Simulation summary

cubic CdPo (F4̄3m) by r2SCAN+rVV10 → V/N 37.7 A^3/atom; vs observed: volume 37.01 Å³/atom (diffraction)
Na4Al3I13 (R3m) by PBE → V/N 77.8 A^3/atom